Ti₅Mo₂C₃N₄ in Cm, +1.5% (001) biaxial strain
functional: MACE-MPA-0 (machine-learned potential)
strain energy: 8.220 meV per atom
mean in-plane stress σ∥ (positive = tensile): 8.642 GPa

CaNb2O6 in Pbcn, -0.75% biaxial strain in the (001) plane
functional: LDA
longest center-to-vertex distance in the O coordination polyhedron: 2.056 Å
strain along the (001) plane normal: 0.546 %

In2Al3As4Sb in R3m, -0.8% uniaxial strain along [11-20]
functional: GGA-PBEsol
atomic volume: 26 Å³ per atom

BiSbS3, sheet
functional: GGA-PBEsol
electron band mass: 0.15 m_e

RbBSe₃ in P2₁/c, +0.8% (100) biaxial strain
functional: GGA-PBEsol
hole conductivity effective mass (directional harmonic mean): 1.081 m_e
strain energy: 0.225 meV per atom
mean in-plane stress σ∥ (positive = tensile): 0.343 GPa

cubic SrTiO3 in Pm-3m, -1% biaxial strain in the (111) plane
functional: RPBE
atomic volume: 12 Å³ per atom
lab value: unstrained SrTiO3 (Pm-3m): volume 11.91 Å³/atom (diffraction)

In₅AlAs₆ in Cm, +3% [100] uniaxial strain
functional: r²SCAN
longest center-to-vertex distance in the In coordination polyhedron: 2.697 Å
mean transverse strain ε_trans: -0.757 %

SiGe in R-3m
functional: GFN1-xTB (tight binding)
remark: without LO-TO splitting
highest phonon wavenumber at q = 0 (without LO–TO splitting): 436 cm^-1
lab value: Si0.5Ge0.5 (diamond-type random alloy, Fd-3m): highest zone-centre phonon 490 cm⁻¹ (film, 300 K, Raman scattering)

rutile germania, +0.75% (110) biaxial strain
functional: MACE-MPA-0 (machine-learned potential)
atomic volume: 10 Å³ per atom
lab value: unstrained GeO2 (P42/mnm): volume 9.22 Å³/atom (diffraction)

tetragonal rutile stannic oxide, +2.4% (001) biaxial strain
functional: rigid-ion Morse (force field)
remark: without LO-TO splitting
highest phonon wavenumber at q = 0 (without LO–TO splitting): 804 cm^-1
lab value: unstrained SnO2 (rutile, P42/mnm): highest zone-centre phonon 777 cm⁻¹ (single crystal, B2g mode)

BiRuLa₂O₆ in R3
functional: PET-OMat-S (machine-learned potential)
remark: doubtful: the cell's symmetry or starting geometry may have kept it from a lower structure
atomic volume: 15 Å³ per atom

LaFeO₃ (lanthanum orthoferrite) in R-3c, at p = 8 GPa
functional: GGA-PBEsol
cell parameter a: 5.361 Å
unit-cell parameter c: 12.92 Å
D_calc: 7.521 g cm⁻³
average nearest-neighbor distance: 2.009 Å
shortest O–neighbor distance in the first coordination shell: 1.900 Å
longest center-to-vertex distance in the O coordination polyhedron: 1.900 Å
lab value: LaFeO3 (orthorhombic, Pnma) at ambient pressure: density 6.63 g/cm³

Hf₃NbO₈ in Pm-3m, -3% (001) biaxial strain
functional: r²SCAN
strain energy: 40.44 meV per atom
mean in-plane stress σ∥ (positive = tensile): -21.12 GPa

beta-gallium(II) selenide, at p = 1.5 GPa
functional: LDA
calculated band gap: 0.7 eV
lab value: GaSe (hexagonal, P63/mmc) at ambient pressure: band gap 2.09 eV

MnNiTi₂O₆ in R3
functional: GGA-PBEsol
calculated band gap: 0.2 eV

Fe₂Co₃Ni₃ in P-4m2, strained +4.5% in shear between [110] and [001]
functional: GGA-PBEsol
density of states within about 0.2 eV of the Fermi energy: 0.765 states/eV per atom
spin polarisation of the electronic states near the Fermi level: -54.60 %
max. atomic spin moment ms: 2.678 Bohr magnetons
strain energy: 11.41 meV per atom
tangential stress: 7.586 GPa